DFT results

## YTiO3 (R3c)
SevenNet-l3i5 (machine-learned potential) results
V/N: 12.2 Å3/atom
measured: YTiO3 (Pnma): volume = 11.55 Å³/atom (293 K, diffraction)

## Pd3Ni3Mg2N2 (P4mm)
DFT (PBE) results
calculated band gap: 0.00 eV

## ordered Sn0.25Si0.75O2 (Immm)
rigid-ion Morse (force field) results
lowest optical-branch frequency at the BZ center (negative for an imaginary mode): -207.3 cm⁻¹

## CdInAlO4 (Imma)
vdW-DF results
remark: doubtful
hole eff. mass (directional harmonic avg.): 1.464 mₑ

## CdGa2As2 (Cmmm)
DFT-LDA results
lattice parameter a: 3.738 Å
length of lattice vector b: 19.25 Å
unit-cell edge length c: 2.709 Å
crystallographic density D_x: 6.842 g/cm^3
mean nearest-neighbour distance: 2.620 Å

## Cu2OSe (P-4m2), applied [100]–[001] shear of +2.25%
PBE+D3(BJ) results
density of states within about 0.2 eV of the Fermi energy: 0.442 states/eV per atom
⟨v_F⟩: 4.583 10⁵ m/s

## Y2STe2 (P-6m2)
MACE-MPA-0 (machine-learned potential) results
remark: without LO-TO splitting
highest phonon wavenumber at q = 0 (without LO–TO splitting): 309 cm⁻¹

## Mo2GeO2, two-dimensional crystal
DFT (PBEsol) results
vacuum work function: 4.76 eV